Computed values

Task: estimate the r²SCAN result for Co3Pd9Te8 (C2).
Answer: elastic shear modulus 30 GPa and elastic modulus 80 GPa

Q: What does r2SCAN+rVV10 give for tetragonal Au₂ISb (P4/nmm) (without spin polarization)?
A: The formation energy is 0.2 eV per atom.

Task: estimate the r²SCAN result for the orthorhombic CrPRu (210) surface (Pnma).
Answer: surface energy per unit area 1.9 J/m^2

Task: estimate the PBEsol+DMFT at 600 K with a fixed double counting, paramagnetic result for Ti3CrO (Pm-3m).
Answer: energy gap from paramagnetic DMFT 0.0 eV, instantaneous local moment (DFT+DMFT) 3.34 μ_B and long-time μ_loc (DMFT) 2.79 μ_B

In the lab, MoO4Zn (P-1) shows a volume of 14.27 Å³/atom (diffraction).
Q: What does r²SCAN give for hexagonal MoO₄Zn (P6₃mc)?
A: The cell volume per atom is 25 Å^3/atom.

Task: estimate the r²SCAN result for the (001) surface of NaBaTaReO6 (P4/nmm).
Answer: surface energy per unit area 1.3 J/m^2

Q: What does r²SCAN give for tetragonal CLi₃Mn (P4/nmm)?
A: The maximum atomic magnetic moment μ_max is 1.95 μ_B, the magnetisation μ0M is 0.37 T, the unsigned degree of spin polarisation at EF is 42 % and the FM stabilisation energy against the most favourable competing order is 6 meV per magnetic atom.

Task: estimate the r²SCAN result for triclinic CuF₇Ni (P1̄).
Answer: elastic shear modulus 17 GPa and elastic modulus 41 GPa

Q: What does r2SCAN+rVV10 give for monoclinic As₄CoNi₃Sc (P2₁/m)?
A: The cell volume per atom is 15 Å^3/atom.

Q: What does r2SCAN+rVV10 give for cubic AsIn₄Sb₃ (P4̄3m)?
A: The net magnetic moment μ is 0.0 Bohr magnetons per atom.

Q: What does r2SCAN+U give for orthorhombic CrO₆Sr₂Ti (Cmmm)?
A: The formation energy is -3.0 eV per atom.

Task: estimate the r2SCAN+rVV10 result for orthorhombic B₂GeSe₅ (Cmc2₁).
Answer: density 5.11 g cm⁻³, energy relative to competing phases 108 meV per atom and cohesion energy 3.90 eV per atom

Task: estimate the r²SCAN result for BaY2Mg2C3 (P-1) (remark: the magnetic order is undecided).
Answer: net magnetic moment μ 0.0 Bohr magnetons per atom

Task: estimate the r²SCAN result for KScO2 (R-3m).
Answer: net magnetic moment μ 0.0 Bohr magnetons per atom

Q: What does r²SCAN give for the (101) surface of MnFeSi2 (P21)?
A: The surface energy per unit area is 1.8 J/m^2.

Task: estimate the r²SCAN result for ScZn11 (Pm-3m).
Answer: net magnetic moment μ 0.0 Bohr magnetons per atom

Q: What does r2SCAN+rVV10 give for tetragonal HgLi₂Te₂ (I4̄2d)?
A: The density is 5.80 g cm⁻³ and the cohesion energy is 2.49 eV per atom.

Q: What does r2SCAN+rVV10 give for In2Ge3Sb2 (Pmn21)?
A: The formation energy is 0.0 eV per atom.

Task: estimate the r²SCAN result for Cr9Ga2Si (P42/mmc).
Answer: formation energy 0.0 eV per atom

Task: estimate the r²SCAN result for the tetragonal Cu₂Mn (103) surface (I4/mmm).
Answer: electron work function 4.4 eV

Q: What does r²SCAN give for orthorhombic BaF₈W (Cmcm)?
A: The density is 5.71 g cm⁻³, the energy relative to competing phases is -19 meV per atom and the cohesion energy is 5.00 eV per atom.

Q: What does r²SCAN give for the monoclinic FeLa₂MoO₆ (011) surface (P2₁/c) (remark: may be polar)?
A: The surface energy per unit area is 1.2 J/m^2.

Task: estimate the r2SCAN+rVV10 result for hexagonal AgAs₅Si₃ (P6₃mc).
Answer: computed band gap Eg 0.0 eV

Task: estimate the r2SCAN+rVV10 result for ZnAl2Te4 (I-4).
Answer: computed band gap Eg 2.0 eV